According to LDA, Zr2TiTe6 (C2/m) (remark: doubtful: it includes the strain energy of another functional's geometry) has a formation energy of -0.8 eV per atom. At the PET-OMAD-S (machine-learned potential) level, AgAu3Al (Cm) shows a shear modulus (Hill average) of 20.37 GPa, a Young's modulus (Hill average) of 58.18 GPa, a highest zone-centre vibration of the computed cell of 207.9 cm⁻¹, a Poisson's ratio (Hill average) of 0.428, a longitudinal speed of sound in a polycrystal of 3.317 km/s and a transverse speed of sound in a polycrystal of 1.179 km/s. According to SG4, InGaAsSb (Pmm2) (-4.5% uniaxial strain along [100]) (remark: without LO-TO splitting) has a highest zone-center phonon frequency of 240 cm⁻¹. According to PBEsol, Zr4Si2CN (P-3m1) (-0.75% biaxial strain in the (0001) plane) (remark: without LO-TO splitting) has a highest zone-center phonon frequency of 585 cm⁻¹. At the PBEsol level, Hf2TiGeO8 (Cmm2) shows a volume of 11 Å³ per atom. At the DD-PBE0 level, InGa3Te3S (P3m1) (under 1 GPa pressure) shows a calculated band gap of 1.0 eV. According to HSE06, NiAgCu2 (P2/m) (remark: doubtful: it includes the strain energy of another functional's geometry) has a formation energy of 0.2 eV per atom. At the PBEsol level, Li2SiS3 (Cmc21) shows a volume of 19 Å³ per atom. According to MS2, full-Heusler TiCo2Sn has a net magnetic moment of 0.5 μB per atom. Experimentally, it has a saturation moment per atom of 0.5 μB (low temperature compared to Tc, SQUID magnetometry). At the PBEsol+D3(BJ) level, magnesium telluride (MgTe) (R3m) (ε_biax = +1% in the (0001) plane, all other strains zero) shows an energy relative to the unstrained cell of 1.758 meV/atom and a mean in-plane stress, positive in tension of 0.871 GPa. At the HSE06 level, GaAlAsSb (Pmc21) (remark: without LO-TO splitting) shows a highest zone-center phonon frequency of 355 cm⁻¹. At the PET-MAD-S 1.6 (machine-learned potential) level, InGa4AlAs6 (P3m1) shows a lowest optical phonon at the zone centre (negative if imaginary) of 34.44 cm⁻¹, a mean lattice thermal conductivity at 300 K of 20.05 W/(m K), a lattice thermal conductivity across the c axis at 300 K of 23.40 W/(m K), a lattice thermal conductivity along the c axis at 300 K of 13.35 W/(m K) and a mean lattice thermal conductivity at 300 K with a single isotope of each element of 20.34 W/(m K). At the PBEsol level, NiCo2Si2 (P3m1) shows a calculated band gap of 0.0 eV. According to r2SCAN+D3(BJ), Sb8Te5S7 (Pm) has a mean distance from S to its nearest neighbour of 2.525 Å and a mean distance from Te to its nearest neighbour of 2.852 Å. According to HSE06, LaLiAuAg (R3m) (lattice parameters set to LaPdAuAg values) has a calculated band gap of 0.0 eV. According to rVV10, W2SeS2Te (Cm) (+0.5% uniaxial strain along [001]) (remark: without LO-TO splitting) has a highest zone-center phonon frequency of 390 cm⁻¹. According to PET-OMat-S (machine-learned potential), Be2Cd2S3Te (R3m) has an elastic constant C44 of 21.33 GPa, a Poisson's ratio (Hill average) of 0.331, a longitudinal speed of sound in a polycrystal of 4.485 km/s, a transverse speed of sound in a polycrystal of 2.256 km/s and an elastic Debye temperature of 267.6 K. At the PBEsol level, CuNb2Sb3 (P-4m2) shows a density of states within about 0.2 eV of the Fermi level of 0.580 states/eV per atom, a shear modulus (Hill average) of 82.42 GPa, a Young's modulus (Hill average) of 205.4 GPa, an elastic constant C11 of 207.3 GPa, an elastic constant C12 of 107.0 GPa and an elastic constant C13 of 84.90 GPa. At the LDA level, Mg3Hg2Te5 (R3m) shows a volume of 33 Å³ per atom. According to r2SCAN, CaYPd6Au4 (Immm) has a volume of 19 Å³ per atom. According to LDA, B20 nickel monosilicide (P213) (biaxial ε∥ = -3%, (001) plane) (remark: without LO-TO splitting) has a highest zone-center phonon frequency of 413 cm⁻¹. Measurements on NiSi (Pnma) find a highest zone-centre phonon of 398 cm⁻¹ (film, Raman scattering at room temperature). According to LDA, MoRu3Si4 (R3) has a calculated band gap of 0.0 eV. According to OFR2, Ag4Zn2Ga (Cmmm) has a density of states within about 0.2 eV of the Fermi level of 0.316 states/eV per atom. According to PBEsol, KMgPCl6 (P312) has an elastic constant C33 of 18.06 GPa, an elastic constant C44 of 7.32 GPa, a Poisson's ratio (Hill average) of 0.306, a longitudinal speed of sound in a polycrystal of 3.736 km/s, a transverse speed of sound in a polycrystal of 1.976 km/s and an elastic Debye temperature of 219.6 K. At the LDA level, ScCo2Sn (Fm-3m) (biaxial ε∥ = +1.5%, (001) plane) shows a density of states within about 0.2 eV of the Fermi level of 0.490 states/eV per atom, a mean Fermi velocity of 3.450 10⁵ m/s, a spin polarisation near the Fermi level of 55.99 % and a largest spin moment on one atom of 0.595 μB. In experiments on unstrained ScCo2Sn (Fm-3m), the ordered moment is 0.55 μB (for Co, magnetization at 5 K). At the PBEsol level, MgCdHg3O5 (P1) shows an elastic Debye temperature of 192.8 K. According to PET-OMat-S (machine-learned potential), W2RuNi (Pmm2) (-1% uniaxial strain along [001]) has a volume of 14 Å³ per atom. According to HSE06+D3(BJ), HfVI6 (C2/m) (biaxial ε∥ = -0.75%, (0001) plane) has a calculated band gap of 2.4 eV. According to MS1, B2 VRu (Pm-3m) has a density of states within about 0.2 eV of the Fermi level of 1.536 states/eV per atom and a mean Fermi velocity of 3.289 10⁵ m/s. At the MACE-MPA-0 (machine-learned potential) level, Au5Sn (C2) shows a volume of 19 Å³ per atom. Experimentally, Au5Sn (R32) has a volume of 17.88 Å³/atom (diffraction). According to r2SCAN+SOC, VGaCo2 (P4/mmm) has a density of states within about 0.2 eV of the Fermi level of 0.605 states/eV per atom, a largest spin moment on one atom of 0.972 μB and a largest orbital moment on one atom, in size of 0.015 μB. According to PET-MAD-S 1.6 (machine-learned potential), Cs2AuH (R-3m) has a lowest optical phonon at the zone centre (negative if imaginary) of 45.00 cm⁻¹.